optPBE-vdW predicts that a neutral Pt vacancy (next to 4 Au, 4 Pt and 4 Zn) in Pt3AuZn2 (space group P4/mmm) (24-atom cell) has a density of states within about 0.4 eV of the Fermi level of 0.325 states/eV per atom.

HSE06 predicts that Bi substituting for Hf in HfPtSi (space group Pnma) (1 in 8) has a substitution energy of 4.86 eV.

WC predicts that a (100) slab of Bi₂CaF₈ (space group I4/mmm) (8.4 Å film) (remark: doubtful: it includes the strain energy of another functional's geometry) has a surface energy of 0.63 J/m².

HSE06 gives PdMoW₂ (space group P4/nmm) a volume of 15.4 Å³ per atom.

PBEsol gives a (11-20) film of Mg2Pd3Sb (about 9 Å thick (on the ordered crystal's own axes), with Cd for the outermost Mg) a work function of 4.48 eV.

GAM predicts that Hg substituting for Zn in Sr2RuZnO6 (space group C2/m) (1 in 4) has a density of states within about 0.4 eV of the Fermi level of 0.360 states/eV per atom, a spin polarisation near the Fermi level of 84.49 %, a net spin moment of the cell of 8.001 μB and a largest spin moment on one atom of 1.408 μB.

vdW-DF predicts that a neutral Co-on-Ta antisite in TaCoSi (space group Pnma) (24-atom cell, from the pure elements) (remark: doubtful: it includes the strain energy of another functional's geometry) has a formation energy of 1.45 eV.

PBEsol gives Zn₂Ag₂Au₃ (space group C2/m) a volume of 16.0 Å³ per atom.

r²SCAN gives a (100) slab of InKTe₂ (space group I4/mcm) (17.1 Å film) an electron affinity of 4.04 eV.

r²SCAN+SOC predicts that the (111) surface of Mg3Ga (space group Pm-3m) (7.5 Å film) has a calculated band gap of 0.00 eV.

PBEsol gives NiSc₂Mg₂ (space group Fmmm) a density of 3.316 g/cm³, a mean distance to the nearest neighbour of 2.870 Å and a mean distance from Ni to its 8 nearest neighbours of 2.693 Å.

PBEsol predicts that a (100) slab of ZrCuNaTe₃ (space group Pnma) (14.7 Å film) has a work function of 3.38 eV.

r²SCAN+SOC gives a (100) slab of ordered In₀.₈Ga₀.₂N (space group Imm2) (6.9 Å film) a surface energy of 1.53 J/m².

r²SCAN predicts that the point defect Br_Te in Sc₂AsTe (space group R-3m) (1 in 7) has a substitution energy of 0.11 eV.

LDA gives the neutral point defect V_Be (12-fold site) in Zr₂Be₁₇ (space group R-3m) (38-atom cell) a density of states within about 0.4 eV of the Fermi level of 0.197 states/eV per atom.

LDA gives the point defect Ge_Ta (next to 3 N and 3 O) in γ-TaNO (1 in 12) (remark: doubtful: it includes the strain energy of another functional's geometry) a substitution energy of 6.46 eV.

SOGGA gives In₇CuLa₂ (space group P4mm) a density of states within about 0.4 eV of the Fermi level of 0.421 states/eV per atom.

HSE06 predicts that the (100) surface of BaIrSnGe (space group P4/nmm) (8.4 Å film) (remark: doubtful) has a density of states within about 0.2 eV of the Fermi level of 0.329 states/eV per atom.

HSE06 predicts that a (001) slab of Bi₂Ni (space group Pa-3) (9.7 Å film) has a work function of 3.99 eV.

PET-OMAD-S (machine-learned potential) predicts that Sn₄Pt₄Ba₃ (space group I-43m) has a formation energy of -0.74 eV per atom.

optB88-vdW predicts that the (100) surface of MgHfBi (space group P4/nmm) (10.8 Å film) (remark: doubtful: it includes the strain energy of another functional's geometry) has a surface energy of 1.12 J/m².

HSE06 predicts that TiNb2Mo4Ag (space group C2/m) (remark: doubtful: the average over energy may be far from the value at the Fermi level itself, and can even change the other way) has a density of states within about 0.4 eV of the Fermi level of 0.750 states/eV per atom.

PBEsol predicts that the point defect Li_Pd (site 1 of 3) in ZnPd₄Sr₂P₃ (space group C222) (1 in 12) has a density of states within about 0.4 eV of the Fermi level of 0.443 states/eV per atom.

HSE06 predicts that a neutral Sb-on-Te antisite (4-fold site) in a sheet of Sb2Te5 (35-atom cell) (remark: doubtful) has a net spin moment of the cell of 1 μB.

PBEsol gives a (11-20) slab of ordered BaCd₀.₅Zn₀.₅OS (space group P3m1) (8.2 Å film) a surface energy of 0.50 J/m².

HSE06 gives a (110) slab of V₂Ba₂O₇ (space group C2/m) (18.5 Å film) a calculated smallest direct gap of 5.055 eV. When bulk V2Ba2O7 (P-1) is measured, the band gap is 3.09 eV (powder, UV-visible absorption edge).

PBEsol predicts that the (100) surface of La3AlO (space group Cmcm) (7.6 Å film) has a surface energy of 0.96 J/m².

PBEsol predicts that the point defect In_Al (site 1 of 6) in Al₆Cu₃Rh (space group P3m1) (1 in 18) has a density of states within about 0.4 eV of the Fermi level of 0.198 states/eV per atom.

HSE06 gives Ge substituting for Al (next to 1 As and 3 Sb) in InAl3AsSb3 (space group Amm2) (1 in 12) a calculated widest gap near the Fermi level of 0.659 eV and a calculated gap between filled and empty levels of 0.000 eV.

HSEsol predicts that the (100) surface of ZrTi2In5 (space group I4/mmm) (8.5 Å film) has a calculated band gap of 0.00 eV.

r²SCAN predicts that the (010) surface of MgLa2Co2 (space group Immm) (11.4 Å film) has a work function of 3.33 eV.

PBEsol gives MnCu₄Se₄ (space group I-42m) a volume of 18.7 Å³ per atom.